| Compound | Symmetry | Case | experiment | Theory | Remark | Result |
|---|---|---|---|---|---|---|
| orthorhombic PbTiO₃ | Amm2 | - | - | GGA-PBEsol | - | mh* (harmonic average over directions) 0.449 m₀ |
| GaAlSb2 | Pmn21 | - | - | r2SCAN+D4 | - | bulk modulus B0 56 GPa |
| anatase-type ZrO₂ | I4₁/amd | - | ZrO2 (P21/c): volume = 11.88 Å³/atom (diffraction) | PET-OMat-S (machine-learned potential) | - | mean atomic volume 14.6 Å³ per atom |
| protoenstatite (MgSiO₃) | - | - | a = 9.257, b = 8.739, c = 5.319 Å (298 K, diffraction, on the paper's own axes), density = 3.101 g/cm³ (protoenstatite, 298 K, X-ray diffraction) | DFT-LDA | - | lattice parameter a 9.194 Å; unit cell dimension b 8.621 Å; c lattice constant 5.276 Å; density 3.189 g/cc; ⟨dNN⟩ 1.688 Å; shortest distance between magnesium and a neighbouring atom 1.983 Å |
| trigonal Al₃As₂Sb | P3m1 | - | - | PBEsol+D3(BJ) | - | mh* (harmonic average over directions) 0.226 m₀ |
| trigonal ordered Ga₀.₅Al₀.₅As | P3m1 | - | - | r²SCAN | doubtful: it includes the strain energy of another functional's geometry | enthalpy of formation -0.53 eV/atom |
| GaAl2Sb3 | I-4m2 | +1% uniaxial strain along [001] | - | GGA-PBEsol | - | mean lateral strain ε_lat -0.325 % |
| rhombohedral YBiTe₃ | R3m | biaxially strained by +1.6% in the (0001) plane, cell otherwise fixed | - | MACE-MPA-0+D3(BJ) (machine-learned potential) | - | total energy per atom referenced to zero strain 4.122 meV atom⁻¹; ⟨σ∥⟩ (tension positive) 1.209 GPa |
| orthorhombic Ta₂VRu₃Si₃ | Amm2 | - | - | SCAN | - | average DOS within approximately ±0.2 eV of the Fermi level 0.533 states/eV per atom; spin polarization near the Fermi level 21.24 %; maximum local spin moment 1.555 μ_B |
| fcc Al | - | - | bulk modulus = 70 GPa (typical value) | GGA-PBEsol | - | bulk modulus B0 83 GPa |
| rhombohedral BaHgSe₂ | R3̄m | - | BaHgSe2 (Pmc21): volume = 30.76 Å³/atom (153 K, diffraction) | SevenNet-l3i5 (machine-learned potential) | - | mean atomic volume 45.7 Å³ per atom |
| monoclinic IrNi₃Si₄ | Pm | - | - | GFN1-xTB (tight binding) | doubtful: it relaxed to a cell whose proportions differ from the given one's by over 8% | lowest zone-center optical phonon frequency (negative if imaginary) 79.25 1/cm |
| NaBiHf2O6 | P4mm | - | - | r²SCAN | - | conduction-band effective mass 0.96 m₀ |
| HfVN2 | P4/mmm | - | - | PW91 | - | average DOS within approximately ±0.2 eV of the Fermi level 0.671 states/eV per atom; average Fermi velocity 3.856 10⁵ m/s; spin polarization near the Fermi level 50.09 %; maximum local spin moment 1.350 μ_B |
| GeO | - | ultrathin sheet | - | HSE | - | calculated Eg (direct) 3.327 eV |
| NiAs-type MnSe | P6₃/mmc | biaxially strained by +3% in the (0001) plane, cell otherwise fixed | - | GGA-PBE | - | ⟨dNN⟩ 2.726 Å; smallest first-neighbour distance of selenium 2.726 Å; longest Se–neighbour distance in the first coordination sphere 2.726 Å |
| trigonal Ga₂InAlAs₄ | P3m1 | - | - | DFT-LDA | - | mean atomic volume 23.5 Å³ per atom |
| alpha-NaOH | Cmcm | [100] axis strained uniaxially by -1.5% | - | PET-OMAD-S (machine-learned potential) | - | total energy per atom referenced to zero strain 1.712 meV atom⁻¹; uniaxial stress (tension positive) -1.539 GPa |
| orthorhombic TiCrO₄ | Pmn2₁ | - | - | GGA-PBEsol | - | enthalpy of formation -2.48 eV/atom |
| TiCuW2 | R3m | - | - | EAM (force field) | - | mean atomic volume 16.5 Å³ per atom |
| cubic Cs₄SnS₄ | P4̄3m | - | - | GGA-PBE | - | conduction-band effective mass 0.50 m₀ |
| trigonal Co₂PdSi₆ | P3̄m1 | - | - | GGA-PBEsol | - | mean atomic volume 13.5 Å³ per atom |
| cubic PbZrO₃ | - | - | density = 7.9826 g/cm³ (cubic perovskite, 520 K, X-ray density from lattice constant), a = 4.16 Å (cubic perovskite, paraelectric, 523 K) | GGA-PBE | - | density 7.835 g/cc; ⟨dNN⟩ 2.267 Å; lattice parameter a 4.187 Å; mean distance d_avg of the 6 nearest atoms from the Zr site 2.094 Å |
| orthorhombic RuPtO₄ | Cmmm | [010] axis strained uniaxially by +1% | - | GGA-PBEsol | - | mean atomic volume 10.6 Å³ per atom |